{"compound": "Nd2Zr2O7 (neodymium zirconate)", "space_group": "Fd-3m", "method": "LAK", "unit cell dimension a [Å]": 10.800, "measured": "a = 10.684 Å (diffraction)"}
{"compound": "stannite-type copper cobalt tin sulfide", "system": "at the r2SCAN geometry", "method": "G0W0@r²SCAN+U", "calculated band gap [eV]": 1.1}
{"compound": "Cr3Si-type V3Ge", "method": "DFT-PBE", "volume per atom [Å³ per atom]": 14, "measured": "volume 13.48 Å³/atom (diffraction)"}
{"compound": "rock-salt YbSe", "space_group": "Fm-3m", "method": "r²SCANh", "bulk modulus B [GPa]": 52, "measured": "bulk modulus 61 GPa"}